| Formula | Symmetry | System | Method | Remark | Ionisation energy [eV] | lab value |
|---|---|---|---|---|---|---|
| GdY15O24(110) surface | C2 | YO2-terminated, with Y2O2, YO2 and Y beneath, from the bulk band edges | HSE | - | 5.92 | - |
| CaB2C2(101) surface | I4/mcm | B-terminated, with C beneath, from the bulk band edges | HSE | - | 4.60 | - |
| Gd3YO6(21-34) surface | R-3 | GdO2-terminated, with Gd beneath, from the bulk band edges | HSE | - | 5.83 | - |
| rhombohedral lanthanum nickel manganite(10-11) surface | - | terminated by half a layer of Ni, with O beneath, from the bulk band edges | r²SCAN+U | - | 4.34 | - |
| germanium monosulfide (GeS) | P4/nmm | (101)-oriented surface, Ge-terminated, with S beneath, from the bulk band edges | HSE | - | 4.60 | GeS (orthorhombic (GeS-type, Pnma)): ionisation energy = 5.7 eV (photoemission) |
| calcium strontium orthosilicate (SrCaSiO4) | P21/m | (10-1)-oriented surface, Ca-terminated, with O beneath, from the bulk band edges | r²SCAN | - | 4.43 | - |
| β-silver metavanadate(100) surface | Cm | terminated by half a layer of Ag, with O and O beneath, from the bulk band edges | HSE | - | 7.28 | - |
| NaAlO2 | Pna21 | (010) surface, ending in O over NaAl, from the bulk band edges | HSE | - | 7.40 | - |
| thulium orthoferrite (TmFeO3) | Pnma | (121)-oriented surface, O-terminated, with 2 O, O and O beneath, from the bulk band edges | HSE | 4f levels left out | 7.31 | - |
| ZrGe2O6(11-1) surface | C2/c | O-terminated, with Ge beneath, from the bulk band edges | HSE | - | 9.45 | - |
| PuOF | P4/nmm | (100) surface, ending in PuOF over PuOF, from the bulk band edges | r²SCAN | - | 2.40 | - |
| Y211 (BaY2CuO5) | Pnma | (001)-oriented surface, Cu-terminated, with 2 O beneath, from the bulk band edges | HSE | - | 5.15 | - |
| Ba2W3O10(001) surface | C2/m | terminated by half a layer of O, with WO2 beneath, from the bulk band edges | HSE | - | 4.65 | - |
| Ba3Al2As4(011) surface | Pnma | Ba-terminated, with As beneath, from the bulk band edges | r²SCAN+rVV10 | - | 2.95 | - |
| RbCON4H(011) surface | P-1 | N-terminated, with N and N beneath, from the bulk band edges | r²SCAN | - | 6.18 | - |
| Gd2Ti4O11 | C2/c | (10-1) surface, ending in O over O and Gd, from the bulk band edges | r²SCAN | - | 7.56 | - |